Simulation summary

We ran PBEsol on the (010) surface of PtCoLa2O6 (space group P2_1/c, monoclinic) (d_slab = 11.6 Å) and found that its largest spin moment on one atom is 2.518 μB.

When the (11-20) surface of InZr2N (space group R-3m, rhombohedral) (d_slab = 9.8 Å) is calculated with r2SCAN, the mean distance to the nearest neighbour is 2.413 Å, the distance between the film's outermost nuclei is 8.312 Å and the shortest distance between two atoms is 2.108 Å.

When Ru replacing Bi (RuBi) in Bi2O2Se (space group I4/mmm, tetragonal) (10% Ru-doped) is calculated with r2SCAN, the lattice constant a is 3.878 Å, the lattice constant c is 12.47 Å, the mean distance from the doped site to its 4 nearest neighbours is 2.607 Å and the change in volume per atom is 0.712 %.

We ran HSEsol on SnInPt2Ba2Ge4 (space group P4mm, tetragonal) and found that its volume is 22.6 Å³ per atom.

We ran SG4 on Bi replacing Te (BiTe) (site 4 of 4) in Pb7SSe2Te4 (space group P1, triclinic) (1-in-8 replacement) and found that its calculated gap between filled and empty levels is 0.000 eV.

We ran PBEsol on the (110) surface of Ti4FeRh (space group P4/mmm) (4.2 Å film) and found that its work function is 4.18 eV.

When W substituting for Re in LiBa2ReN4 (space group P21/m) (12.5% W) is calculated with WC, the calculated widest gap near the Fermi level is 1.591 eV and the calculated gap between filled and empty levels is 0.175 eV.

When AgHfSc (space group Pnma, orthorhombic) is calculated with HISS, the density of states within about 0.4 eV of the Fermi level is 0.853 states/eV per atom.

We ran DD-r²SCANH on 2H-SnS2 (space group P-3m1, trigonal) and found that its calculated widest gap near the Fermi level is 2.604 eV and its calculated gap between filled and empty levels is 2.604 eV. Experimentally, it has a band gap of 2.48 eV (2H polytype, hexagonal layered, single crystal, 0 K, FTIR optical absorption).

When LiSrSb (space group P4/nmm) is calculated with HSE06, the elastic constant C44 is 27.61 GPa, the Poisson's ratio (Hill average) is 0.209, the longitudinal speed of sound in a polycrystal is 4.016 km/s, the transverse speed of sound in a polycrystal is 2.437 km/s and the elastic Debye temperature is 264.9 K.

We ran LDA on the (11-20) surface of AlInAs2 (space group P3m1, trigonal) (d_slab = 8.3 Å) and found that its ionization energy is 5.39 eV.

We ran PBEsol on a neutral vacancy on the Ge sublattice (VGe) (site 1 of 2) in Si2GeSn (space group R3m, rhombohedral) (32-atom host supercell) and found that its density of states within about 0.4 eV of the Fermi level is 0.179 states/eV per atom.

When the (0001) surface of Pd2Mo (space group R-3m, rhombohedral) (d_slab = 20.2 Å) is calculated with BLYP, the surface energy is 0.68 J/m².

We ran PET-MAD-S 1.6 (machine-learned potential) on Bi replacing Te (BiTe) (site 3 of 4) in MoNb2Se2Te4 (space group P3m1, trigonal) (1-in-16 replacement) (remark: doubtful: it includes the strain energy of another functional's geometry) and found that its substitution energy is 0.85 eV.

We ran HISS on MoV4Ti (space group Cmmm, orthorhombic) and found that its density of states within about 0.4 eV of the Fermi level is 0.766 states/eV per atom and its energy of mixing from V5Mo and Ti5Mo in the Cmmm structure is 50.17 meV/atom.

We ran r2SCAN on a neutral O interstitial in YCuAl2 (space group C2/m) (36-atom cell, from the pure elements) and found that its formation energy is -3.78 eV.

We ran PBEsol on the (010) surface of Zn3Hg2S2Te3 (space group Imm2, orthorhombic) (d_slab = 4.2 Å) and found that its calculated band gap is 1.01 eV.

We ran HSE06 on the (10-10) surface of MnBa3Sb2O6 (space group P-3m1, trigonal) (d_slab = 15.0 Å) and found that its magnetic moment is 0.34 μB per atom.

We ran HISS on the (110) surface of Mo3NbTa2 (space group P4/mmm, tetragonal) (d_slab = 6.8 Å) and found that its calculated band gap is 0.00 eV.

When the (010) surface of LaTaN2O (space group Pbcm) (5.6 Å film) is calculated with TM (remark: doubtful: it includes the strain energy of another functional's geometry), the surface energy is 1.50 J/m².

We ran HSE06 on a neutral Se vacancy in Pb4SeTe3 (space group C2/m) (48-atom cell, from the pure elements) (remark: doubtful: it includes the strain energy of another functional's geometry) and found that its formation energy is 2.46 eV.

We ran MACE-MPA-0 (machine-learned potential) on Ti3Ni2AgAl15 (space group Cm) and found that its shear modulus (Hill average) is 34.10 GPa, its Young's modulus (Hill average) is 91.35 GPa, its highest zone-centre vibration of the computed cell is 313.2 cm⁻¹, its energy of mixing from TiNiAl5 and TiAgAl5 in the R3m structure is 10.33 meV/atom, its Poisson's ratio (Hill average) is 0.339 and its longitudinal speed of sound in a polycrystal is 6.006 km/s.

When a neutral vacancy on the Ru sublattice (VRu) in RuMg3 (space group I4/mmm, tetragonal) (32-atom host supercell) is calculated with r2SCAN, the density of states within about 0.4 eV of the Fermi level is 0.508 states/eV per atom.

When AlIn7P4As4 (space group Pm, monoclinic) is calculated with PBEsol, the shear modulus (Hill average) is 30.47 GPa, the Young's modulus (Hill average) is 78.74 GPa, the Poisson's ratio (Hill average) is 0.292 and the Vickers hardness (empirical estimate) is 4.601 GPa.

We ran vdW-DF-cx on a (100) film of HfNb2Si2 (about 10 Å thick (on the ordered crystal's own axes), with Ti for the outermost Nb) and found that its work function is 3.72 eV.

We ran HSE06 on a neutral vacancy on the Te sublattice (VTe) (next to 3 Ba and 3 Sn) in SnBa2Te3 (space group P-3m1, trigonal) (24-atom host supercell) and found that its mean outward shift of the defect site's first shell of neighbours is -0.125 Å and its largest shift of a host atom is 0.461 Å.

We ran PBEsol on Ni5Ti (space group Cmmm, orthorhombic) and found that its density of states within about 0.2 eV of the Fermi level is 1.031 states/eV per atom, its shear modulus (Hill average) is 93.04 GPa, its Young's modulus (Hill average) is 244.3 GPa, its Poisson's ratio (Hill average) is 0.313, its longitudinal speed of sound in a polycrystal is 6.297 km/s and its transverse speed of sound in a polycrystal is 3.284 km/s.

When AgCu3Ni2Sn2 (space group R-3m) is calculated with MACE-MPA-0 (machine-learned potential), the formation energy is -0.02 eV per atom.

When SnV2ZrSe8 (space group C2, monoclinic) is calculated with rVV10, the volume is 24.0 Å³ per atom.

When Cd2Sn2SeS2Te (space group P4mm) is calculated with HSE06, the calculated band gap is 0.00 eV.

When the (100) surface of VCr7 (space group I4/mmm) (8.0 Å film) is calculated with PBEsol, the density of states within about 0.2 eV of the Fermi level is 0.946 states/eV per atom.

We ran LDA on a neutral Sn-on-Te antisite defect (SnTe) (5-fold site) in Sn2PbCs2Te4 (space group C2/m, monoclinic) (27-atom host supercell) (remark: doubtful: the moment doesn't fit the electron count, so bands are partly filled on this k-mesh) and found that its net spin moment of the cell is 1.151 μB and its largest spin moment on one atom is 0.486 μB.